First-principles data

According to r2SCAN meta-GGA, FeIr2Co in Pmmn (+2% biaxial strain in the (001) plane) (remark: doubtful) has a mean atomic volume of 13.2 Å3/atom.
At the PET-MAD-S 1.6 (machine-learned potential) level, trigonal Ga$_4$In$_2$PSb$_5$ in P3m1 shows a mean atomic volume of 29.5 Å3/atom.
According to SevenNet-l3i5 (machine-learned potential), trigonal TiBaO$_3$ in P3m1 has a mean atomic volume of 14.2 Å3/atom. When TiBaO3 (R3m) is measured, the volume is 12.84 Å³/atom (diffraction).
According to r2SCAN meta-GGA, monoclinic TaLi$_2$Na$_2$O$_4$ in C2/m has a mean atomic volume of 11.7 Å3/atom.